DFT results

We ran GW (G0W0@PBE) on wurtzite GaP (P6<sub>3</sub>mc, #186) (at 0.5 GPa) and found that its theoretical band gap E<sub>g</sub> is 2.04 eV. When GaP (P63mc) is measured, the band gap is 2.19 eV (nanostructure, film, 10 K, photoluminescence excitation).
We ran rVV10 on NiGa<sub>2</sub>S<sub>4</sub> (C2/m, #12) (-4.5% uniaxial strain along [010]) and found that its theoretical band gap E<sub>g</sub> is 0.00 eV. When unstrained NiGa2S4 (trigonal layered, P-3m1) is measured, the optical gap is 1.5 eV (single crystal, reflectance with Kramers-Kronig analysis).
When LiCrO<sub>2</sub> (P2/c, #13) is calculated with HSE06, the theoretical band gap E<sub>g</sub> is 4.51 eV.
When ordered Ga<sub>0.25</sub>Al<sub>0.75</sub>P<sub>0.75</sub>Sb<sub>0.25</sub> (Cm, #8) (-1% uniaxial strain along [010]) is calculated with r²SCAN-L, the theoretical band gap E<sub>g</sub> is 0.50 eV.
When Mg<sub>2</sub>SiO<sub>4</sub> (P-3m1, #164) is calculated with HSE06, the theoretical band gap E<sub>g</sub> is 6.67 eV. As measured, Mg2SiO4 (forsterite, Pnma) has a band gap of 8.7 eV (300 K, normal-incidence specular reflectance).
When LaCO<sub>3</sub>F (P-62m, #189) (+3.6% shear strain between [0001] and [11-20]) is calculated with OFR2, the theoretical band gap E<sub>g</sub> is 4.56 eV.
We ran r2SCAN on alpha-Sn (Fd-3m, #227) (+1.5% biaxial strain in the (001) plane) and found that its theoretical band gap E<sub>g</sub> is 0.00 eV. In experiments on unstrained Sn (Fd-3m), the band gap is 0 eV (at an unstated temperature).
When Ba4Cd4SiGe3 (I4mm) is calculated with HISS+SOC, the theoretical band gap E<sub>g</sub> is 0.00 eV.
We ran HSE06 on LaNiSiN (P4/nmm) and found that its theoretical band gap E<sub>g</sub> is 0.00 eV.
We ran r2SCAN on Ni<sub>5</sub>Ge (P2/m, #10) and found that its theoretical band gap E<sub>g</sub> is 0.00 eV.
We ran PBEsol on LuSH (P-6m2, #187) (on the lattice of YSH) and found that its theoretical band gap E<sub>g</sub> is 1.17 eV.
When Zr2CoNi (P21/m) (at 4 GPa) is calculated with HISS, the theoretical band gap E<sub>g</sub> is 0.00 eV.